{"formula": "Al6Cu2PtRu3", "sg": "I4mm", "xc": "HISS", "density of states within about 0.4 eV of the Fermi energy [states/eV per atom]": 0.195}
{"formula": "γ-indium(II) selenide", "case": "(0001) plane strained biaxially by -3%", "measured": "unstrained InSe (R3m): thermal conductivity = 8.5 W/(m K) (in the basal plane, 295 K, beam-offset time-domain thermoreflectance); unstrained InSe (γ, R3m): thermal conductivity = 1.74 W/(m K) (along c)", "xc": "rev-vdW-DF2", "lowest zone-centre optic mode frequency (negative when imaginary) [1/cm]": 37.58, "isotropic average of the lattice thermal conductivity tensor at room temperature [W m-1 K-1]": 6.607, "κph(300 K) perpendicular to the c axis [W m-1 K-1]": 9.218, "c-axis lattice thermal conductivity at room temperature [W m-1 K-1]": 1.386, "average lattice thermal conductivity of the isotopically pure crystal at room temperature [W m-1 K-1]": 6.730}
{"formula": "Bi2Lu3La3O6", "sg": "Cm", "xc": "r2SCAN meta-GGA", "ρ_calc [g/cm3]": 8.662, "average nearest-neighbor distance ⟨dNN⟩ [Å]": 2.389, "unit-cell edge length a [Å]": 13.47, "unit-cell edge length b [Å]": 3.997, "unit-cell edge length c [Å]": 11.89, "β angle of the conventional unit cell [degrees]": 119.3}
{"formula": "AlGa2P2As", "sg": "I-4m2", "case": "(001) plane strained biaxially by -2.25%", "xc": "DD-RSH-CAM", "calculated lowest direct band-gap energy E_dir [eV]": 2.429}
{"formula": "MoTaTi6Ge4", "sg": "C2/m", "xc": "vdW-DF3-opt2", "heat of formation [eV/atom]": -0.51}
{"formula": "Co4RhNb", "sg": "F-43m", "xc": "HSE06 hybrid DFT", "density of states within about 0.2 eV of the Fermi energy [states/eV per atom]": 0.478, "spin polarization near the Fermi level [%]": -47.38, "maximum spin magnetic moment on a single atom [Bohr magnetons]": 2.104}
{"formula": "BaSrV2O7", "sg": "C2", "xc": "r2SCAN meta-GGA", "heat of formation [eV/atom]": -3.00}
{"formula": "TeAsCl", "sg": "P3m1", "xc": "HSE06+D3", "unit-cell edge length a [Å]": 3.875, "unit-cell edge length c [Å]": 6.182, "ρ_calc [g/cm3]": 4.916, "average nearest-neighbor distance ⟨dNN⟩ [Å]": 2.745, "mean separation ⟨d⟩ between arsenic and its 6 closest neighbors [Å]": 2.748}